HSE06 gives Hf₃Ti₁₂WO₃₂ (space group #1) a computed energy band gap of 1.5 eV. PBEsol against the same mixture relaxed again predicts that Ru₅Si (space group #189) (compare: mixture) has a formation energy with respect to competing phases (PBEsol) of 185 meV atom⁻¹. r²SCAN+rVV10 predicts that the (010) face of Na₅VWSe₈ (space group #5) has a surface energy per unit area of 0.2 J/m2. r2SCAN gives SrRu₂As₂ (space group #139) a modulus of elasticity in shear of 43 GPa and an elastic modulus (E) of 109 GPa. r²SCAN+rVV10 predicts that AgHgCdTe₃ (space group #2) has a volumetric mass density of 7.41 g cm⁻³ and an E_coh of 2.33 eV atom⁻¹. r²SCAN+rVV10 predicts that the (210) face of CsAgZrTe₂S (space group #62) has a surface energy per unit area of 0.4 J/m2. r2SCAN predicts that dipalladium silicide (space group #139) has an atomic volume of 15 Å³/atom. When Pd2Si (P-62m) is measured, the volume is 13.94 Å³/atom (diffraction). r2SCAN gives Ta₄Fe₂Al (space group #191) a compression modulus of 181 GPa. r²SCAN+rVV10 gives ordered Cs₀.₅Rb₀.₅Se (space group #26) a total magnetic moment per atom of 0.0 μB per atom. r2SCAN gives the (0001) face of Ca₆IrGa₂ (space group #189) a surface energy per unit area of 0.7 J/m2. r²SCAN+rVV10 predicts that Sb4TeSe5 (space group Pmn21) (elements: metals) has a minimum anti-site pair energy of 1.33 eV. r2SCAN gives the (211) face of AgInSiSe₄ (space group #82) a surface energy per unit area of 0.4 J/m2. r2SCAN gives the (0001) face of Ti₉In₄C₆ (space group #194) a surface energy per unit area of 0.6 J/m2. r2SCAN gives CaSn3O7 (space group P-1) a volumetric mass density of 6.01 g cm⁻³ and an E_coh of 4.95 eV atom⁻¹. r2SCAN gives SrSc₇As₄S₄ (space group #65) a formation energy from the elements of -1.9 eV atom⁻¹. r2SCAN gives SmTa₂₆C₂₇ (space group #8) a volumetric mass density of 13.89 g cm⁻³, an E_compound − E_competing phases of 116 meV atom⁻¹ and a DOS at E_F of 0.31 per eV per atom.